DFT (PBEsol) predicts that beryllium selenate (BeSeO4) (space group I-4) has an electron effective mass m* of 0.78 m_e.
DFT (PBE) predicts that LuMnSi3 (space group P63/mmc) has an atomic volume of 15.5 Å^3/atom.
PBE+U gives Ni4CrGeO8 (space group F-43m) a maximum atom-resolved spin moment of 1.820 Bohr magnetons.
When SiC (F-43m) at ambient pressure is measured, the volume is 10.35 Å³/atom (diffraction). DFT (PBE) gives 3C-SiC (space group F-43m) (at 2 GPa) an atomic volume of 10.4 Å^3/atom.
Experiment gives MgSiO3 (enstatite, Pbca) a band gap of 8.8 eV (300 K, normal-incidence specular reflectance). HSE06@PBE gives magnesium metasilicate ilmenite a calculated smallest valence-to-conduction band gap at the same k-point of 7.775 eV.
Experiment gives Mg2Ge (Fm-3m) a shear modulus of 46.9 GPa (single crystal, isotropic average of measured single-crystal elastic constants), a C11 of 117.9 GPa (sound velocities), a C12 of 23 GPa and a C44 of 46.5 GPa (sound velocities). optB88-vdW gives antifluorite Mg2Ge (space group Fm-3m) a G_VRH of 44.12 GPa, an isotropic Young's modulus in the Voigt–Reuss–Hill (VRH) scheme of 102.7 GPa, a c11 of 111.3 GPa, a c12 of 20.81 GPa and a c44 of 43.40 GPa.
SevenNet-l3i5 (machine-learned potential) gives Cr2MnSb3 (space group P-3m1) (biaxial ε∥ = -0.5%, (0001) plane) an atomic volume of 20.2 Å^3/atom.
DFT (PBE) gives Cd3ZnSe2Te2 (space group P3m1) (-3% uniaxial strain along [0001]) an atomic volume of 31.0 Å^3/atom.
rigid-ion Morse (force field) predicts that GeSi3O8 (space group P2/m) (uniaxial [100] strain of +1%) has an atomic volume of 8.7 Å^3/atom.
Measurements on Ba2NaReO6 (Fm-3m) find a volume of 14.18 Å³/atom (diffraction). DFT (PBE) gives Ba2NaReO6 (space group Fm-3m) an atomic volume of 14.8 Å^3/atom.
DFT (PBEsol) gives Cu2AsBr (space group P3m1) (+1.5% uniaxial strain along [11-20]) a lattice parameter a of 3.538 Å, a lattice parameter c of 7.245 Å, a density ρ of 5.886 g cm⁻³, an average distance from each atom to its closest neighbor of 2.327 Å, a smallest first-neighbour distance of copper of 2.250 Å and a longest Cu–neighbour distance in the first coordination sphere of 2.475 Å.
PET-OMat-S (machine-learned potential) predicts that AgCuTa2O6 (space group R32) (uniaxial [0001] strain of -0.5%) has an energy difference ΔE with respect to the unstrained lattice of 0.153 meV atom⁻¹ and a σ_uniaxial (tensile > 0) of -0.818 GPa.
Experiment gives Ga0.5In0.5P (CuPt-ordered, R3m) at ambient pressure a band gap of 1.85 eV (298 K, ordered alloy, smallest gap observed). HSE06@PBE predicts that CuPt-ordered InGaP2 (under 4.5 GPa pressure) has a calculated bandgap energy of 1.78 eV.
DFT (PBE) gives K4SnO4 (space group P-1) a calculated bandgap energy of 2.34 eV.
GLLB-SC predicts that TiSiO4 (space group P-3m1) (at 8 GPa) has a hole conductivity effective mass (directional harmonic mean) of 1.480 m_e.
rev-vdW-DF2 predicts that SiSbAsO7 (space group P63) has a hole conductivity effective mass (directional harmonic mean) of 2.864 m_e.
DFT (PBEsol) gives TbRhSi3 (space group I4mm) a N(E) within ~0.2 eV of EF of 1.509 states/eV per atom, a spin polarisation in the vicinity of the Fermi level of -80.83 % and a maximum atom-resolved spin moment of 5.814 Bohr magnetons.
LAK gives CdHgSSe (space group Pmm2) an atomic volume of 29.0 Å^3/atom.
DFT (PBE) predicts that MnFePdNi5 (space group Amm2) (uniaxial [010] strain of -3.6%) has a lattice parameter a of 3.666 Å, a unit-cell edge length b of 6.981 Å, a lattice parameter c of 7.378 Å, a density ρ of 8.982 g cm⁻³, an average distance from each atom to its closest neighbor of 2.482 Å and a smallest first-neighbour distance of iron of 2.450 Å.
DFT (PBE) predicts that cubic potassium calcium fluoride (remark: without LO-TO splitting) has a top zone-centre optical mode of 402 cm-1.
SevenNet-l3i5 (machine-learned potential) gives CdMnO2 (space group R-3m) a G_VRH of 44.65 GPa, an isotropic Young's modulus in the Voigt–Reuss–Hill (VRH) scheme of 119.0 GPa, a c11 of 175.6 GPa, a c12 of 84.76 GPa, a c13 of 89.02 GPa and a c33 of 192.5 GPa.
PW91 predicts that YAlO3 (space group I4/mcm) has a calculated bandgap energy of 3.73 eV.
DFT (PBE) predicts that HZO (HfZrO4) (space group I41/a) (remark: doubtful: it includes the strain energy of another functional's geometry) has a formation enthalpy of -3.46 eV atom⁻¹.
DFT (PBE) predicts that NaPt3Al (space group P6/mmm) (+1% uniaxial strain along [0001]) has a ⟨ε⊥⟩ of -0.265 %.